rhombohedral HfAlCN (R3m, #160) | r2SCAN | density: 8.948 g/cm³ | mean distance to the nearest neighbour: 2.177 Å | lattice constant a: 3.152 Å | lattice constant c: 14.98 Å | mean distance from the Hf site to its 6 nearest neighbours: 2.243 Å
ZnSe | GLLB-SC | hole mass (harmonic mean over directions): 0.273 m_e [measured: hole mass = 0.6 m_e (zincblende, 300 K)]
tetragonal Ag2BC2 (I4/mmm, #139) | MACE-MPA-0 (machine-learned potential) (remark: doubtful: it relaxed to a cell whose proportions differ from the given one's by over 8%) | energy of formation: 1.09 eV per atom
cubic Ta (Im-3m, #229), +2% biaxial strain in the (001) plane | PET-OMAD-S (machine-learned potential) | energy relative to the unstrained cell: 5.009 meV/atom | mean in-plane stress, positive in tension: 2.404 GPa
B2 LuAu (Pm-3m) | r2SCAN | density of states within about 0.2 eV of the Fermi level: 0.462 states/eV per atom | mean Fermi velocity: 7.753 10⁵ m/s | shear modulus (Hill average): 42.90 GPa | Young's modulus (Hill average): 113.4 GPa | elastic constant C11: 157.0 GPa | elastic constant C12: 80.50 GPa
L10 CuAu (P4/mmm, #123) | PET-OMAD-S (machine-learned potential) (remark: without LO-TO splitting) | top optical phonon: 198 cm⁻¹
ScYAlN3 (P3m1) | LDA (VWN) (remark: doubtful: the gap is so narrow that the bands may be inverted) | mean electron mass: 0.27 electron masses
L11 CuPt, at 10 GPa | PBEsol | lattice constant a: 2.672 Å | lattice constant c: 12.51 Å | density: 16.67 g/cm³ | mean distance to the nearest neighbour: 2.593 Å | shortest distance from Pt to its first shell of neighbours: 2.593 Å | longest distance from Pt to its first shell of neighbours: 2.672 Å [measured: CuPt (L1_1 (rhombohedral, ordered), R-3m) at ambient pressure: a = 2.7, c = 12.9 Å; CuPt (rhombohedral mineral, R-3m) at ambient pressure: density = 15.63 g/cm³ (calculated from X-ray cell)]
body-centered tetragonal In, +3% uniaxial strain along [100], other dimensions held | PBEsol (remark: doubtful) | energy relative to the unstrained cell: 2.722 meV/atom
Au, +1% biaxial strain in the (001) plane | PBE | volume: 18.2 Å³ per atom [measured: unstrained Au (Fm-3m): volume = 16.96 Å³/atom (diffraction)]
Al4AsBi3 (P-4m2) | PET-MAD-S 1.6 (machine-learned potential) | shear modulus (Hill average): 29.30 GPa | Young's modulus (Hill average): 73.38 GPa | elastic constant C11: 92.10 GPa | elastic constant C12: 18.95 GPa | elastic constant C13: 36.40 GPa | elastic constant C33: 76.40 GPa
trigonal Al2InP3 (P3m1, #156) | PBEsol | lowest optical phonon at the zone centre (negative if imaginary): 63.06 cm⁻¹ | mean lattice thermal conductivity at 300 K: 30.85 W/(m K) | lattice thermal conductivity across the c axis at 300 K: 37.56 W/(m K) | lattice thermal conductivity along the c axis at 300 K: 17.44 W/(m K) | mean lattice thermal conductivity at 300 K with a single isotope of each element: 30.92 W/(m K)
A-La2O3, -0.5% uniaxial strain along [11-20] | PBEsol | energy relative to the unstrained cell: 0.129 meV/atom | uniaxial stress, positive in tension: -0.472 GPa
tetragonal Al3PSb2 (I-4m2, #119) | PBE | volume: 27.0 Å³ per atom
gahnite (Al2ZnO4), +2.4% uniaxial strain along [001] | PBEsol | theoretical band gap: 3.91 eV
TiTaC2 (P4/mmm) | r2SCAN | volume: 10.7 Å³ per atom
rhombohedral MoSiC2 (R3m, #160) | optB88-vdW | density of states within about 0.2 eV of the Fermi level: 0.390 states/eV per atom | mean Fermi velocity: 2.998 10⁵ m/s
tetragonal GaIn2PAs2 (I-4m2, #119) | SevenNet-0 (machine-learned potential) | energy of formation: -0.26 eV per atom
trigonal Ge5Si (P3m1, #156) | GFN1-xTB (tight binding) | volume: 23.9 Å³ per atom
AgCs2SbCl6 double perovskite (Fm-3m, #225) | r2SCAN | hole mass (harmonic mean over directions): 0.410 m_e
trigonal HgCdS2 (P3m1, #156) | PBEsol (remark: doubtful) | thermal expansion coefficient across the c axis at 300 K: 2.526 10⁻⁶/K
rhombohedral VMoC2 (R-3m, #166) | PET-OMAD-S (machine-learned potential) | lowest optical phonon at the zone centre (negative if imaginary): -106.5 cm⁻¹
tetragonal TiSi3C4 (P-4m2, #115), -2% biaxial strain in the (001) plane | r2SCAN | hole mass (harmonic mean over directions): 0.618 m_e | energy relative to the unstrained cell: 11.62 meV/atom | mean in-plane stress, positive in tension: -8.240 GPa
tetragonal NbVC (I-4m2, #119) | r2SCAN | volume: 12.9 Å³ per atom